Calculated properties

Calculations on monoclinic NiPdGe<sub>2</sub>Co<sub>4</sub>O<sub>8</sub> in C2/m with DFT-PBE yield a net spin moment of 0.03 μ_B/atom.
With rev-vdW-DF2, we obtain for hexagonal SnMoSe<sub>4</sub> in P-6m2 (-1% biaxial strain in the (0001) plane) a (0001) out-of-plane strain of 1.086 %.
Calculations on CuAu-type LiBi (at 4 GPa) with DFT-PBEsol (remark: without LO-TO splitting) yield a highest Γ-point phonon frequency of 313 1/cm.
With PET-OMat-S (machine-learned potential), we obtain for rutile NiF2 in P42/mnm (-0.8% uniaxial strain along [110]) a volume per atom of 11.4 Å³/atom. In the lab, unstrained NiF2 (P42/mnm) shows a volume of 11.11 Å³/atom (diffraction).
With DFT-PBEsol, we obtain for a sheet of WSSe (on the lattice of PtSSe) (remark: doubtful) a vacuum work function of 5.00 eV.
With HSE06@PBE, we obtain for Zr2O3S in Pmm2 a computed energy band gap of 3.31 eV.
Calculations on trigonal ordered MnS<sub>0.5</sub>Se<sub>0.5</sub> in P3m1 (+1.6% biaxial strain in the (10-10) plane) with DFT-PBE (remark: not the ground state) yield a net spin moment of 2.48 μ_B/atom.
With DFT-PBEsol, we obtain for SnGe4Te5 in Cm (+1.2% uniaxial strain along [100]) a computed energy band gap of 0.34 eV.
With HSE06@PBE, we obtain for β-Si3N4 in P63/m (+2.4% uniaxial strain along [1-100]) a computed energy band gap of 5.81 eV. Measurements on unstrained Si3N4 (amorphous) find a band gap of 5.0 eV (approximate value).
Calculations on CoAgCuPd in P3m1 (+2.4% biaxial strain in the (0001) plane) with DFT-PBEsol yield a unit cell dimension a of 4.930 Å, a lattice parameter c of 8.664 Å, a volumetric mass density of 9.200 g/cm3, an average nearest-neighbor distance of 2.523 Å, a shortest bond length from Co to its first coordination sphere of 2.445 Å and a maximum first-shell bond length around cobalt of 2.672 Å.
With PBEsol+D3, we obtain for Cd2SSe in P4/mmm (-0.8% uniaxial strain along [001]) a volume per atom of 20.8 Å³/atom.
Calculations on HfN in P63/mmc (+1.5% biaxial strain in the (0001) plane) with DFT-PBEsol yield a strain energy per atom of 9.939 meV/atom and a half-trace of the in-plane stress tensor (compression negative) of 9.335 GPa.
Calculations on a 2D form of tungsten disulfide (-0.5% uniaxial strain along a shortest lattice vector) with Stillinger-Weber (force field) yield a strain energy per atom of 0.274 meV/atom and an in-plane uniaxial stress (+ tensile, − compressive) of -0.624 N/m.
With HSE06@PBE, we obtain for monoclinic sodium carbonate in C2/m (+1.5% biaxial strain in the (001) plane) a computed minimum direct energy gap of 5.990 eV.
With DFT-PBEsol, we obtain for monoclinic HgZn<sub>5</sub>S<sub>6</sub> in Pm (on the lattice of HgZn5Se6) a computed minimum direct energy gap of 0.835 eV.
With DFT-PBE, we obtain for monoclinic aluminum niobate in P2<sub>1</sub>/c (at 6 GPa) a computed energy band gap of 1.69 eV.
Calculations on a 2D form of indium monoselenide (-0.75% biaxial strain in its plane) with DFT-PBEsol yield an IP of 6.04 eV.
Calculations on orthorhombic Ge<sub>2</sub>N<sub>2</sub>O in Cmc2<sub>1</sub> with DFT-r2SCAN yield a maximum first-shell bond length around nitrogen of 1.834 Å.
With PBE+D3(BJ), we obtain for As in Cmce (at 1 GPa) a maximum first-shell bond length around arsenic of 2.509 Å and a ΔV/V of -2.642 %.
With DFT-PBEsol, we obtain for HfZr2TiSe8 in Amm2 a heat of formation of -1.15 eV per atom.
Calculations on orthorhombic Ga<sub>2</sub>AlAs<sub>3</sub> in Imm2 (+2% biaxial strain in the (001) plane, other dimensions held) with PET-OMAD-S+D3(BJ) (machine-learned potential) (remark: without LO-TO splitting) yield a highest Γ-point phonon frequency of 342 1/cm.
Calculations on orthorhombic PtHgPb in Imma with PET-OMAD-S (machine-learned potential) yield a heat of formation of -0.07 eV per atom.
With PET-MAD-S 1.6 (machine-learned potential), we obtain for rhombohedral ordered Ga<sub>0.8</sub>In<sub>0.2</sub>P<sub>0.8</sub>As<sub>0.2</sub> in R3m a Hill-averaged shear modulus G<sub>H</sub> of 42.53 GPa, a Young's modulus (Voigt–Reuss–Hill average) of 106.5 GPa, an elastic modulus C<sub>11</sub> of 135.1 GPa, an elastic modulus C<sub>12</sub> of 42.79 GPa, an elastic modulus C<sub>13</sub> of 34.47 GPa and an elastic modulus C<sub>33</sub> of 150.9 GPa.
With PET-OMAD-S+D3(BJ) (machine-learned potential), we obtain for KLi4NbO5 in P-1 (+3% biaxial strain in the (001) plane) a volume per atom of 10.7 Å³/atom.
Calculations on rhombohedral ordered InP<sub>0.8</sub>Sb<sub>0.2</sub> in R3m (+1% biaxial strain in the (11-20) plane) with PET-OMat-S (machine-learned potential) yield a volume per atom of 28.7 Å³/atom.
Calculations on rutile (titanium dioxide) with GFN1-xTB (tight binding) yield a volume per atom of 9.3 Å³/atom. Experiment gives it a volume of 10.38 Å³/atom (diffraction).
Calculations on orthorhombic GaAl<sub>2</sub>P<sub>3</sub> in Cmc2<sub>1</sub> (Cmc21 order with 44% unlike pairs) with GFN1-xTB (tight binding) yield a volume per atom of 21.8 Å³/atom.
With PET-OMat-S (machine-learned potential), we obtain for trigonal ordered CuIn<sub>0.5</sub>Ga<sub>0.5</sub>O<sub>2</sub> in P-3m1 (remark: without LO-TO splitting) a highest Γ-point phonon frequency of 690 1/cm.
With DFT-PBEsol, we obtain for LiTaSe3 in R-3c a volume per atom of 22.0 Å³/atom.
With DFT-PBE, we obtain for hexagonal tungsten disilicide an elastic modulus C<sub>44</sub> of 137.3 GPa, a Voigt-Reuss-Hill Poisson ratio ν<sub>VRH</sub> of 0.226, a polycrystalline longitudinal elastic wave velocity v<sub>l</sub> of 6.539 km s⁻¹, a polycrystalline transverse sound velocity of 3.891 km s⁻¹ and a Debye temperature from elastic constants of 537.1 K. When WSi2 (I4/mmm) is measured, the Poisson's ratio is 0.15 (single crystal, ultrasonic pulse echo at room temperature) and the Debye temperature is 715 K.
Calculations on L10 CoPt in P4/mmm with DFT-PBE yield an average DOS within approximately ±0.2 eV of the Fermi level of 1.129 states/eV per atom, an average electron speed at the Fermi level of 3.798 10⁵ m/s, an electron spin polarization in an energy window around E<sub>F</sub> of -64.21 % and a largest single-site spin moment (m<sub>max</sub>) of 1.953 μB. Measurements on it find an ordered moment of 1.7 μB (for Co, on a powder).
With DFT (LDA), we obtain for rhombohedral ZrSi<sub>5</sub>N<sub>8</sub> in R-3m a hole conductivity effective mass (directional harmonic mean) of 0.630 m_0.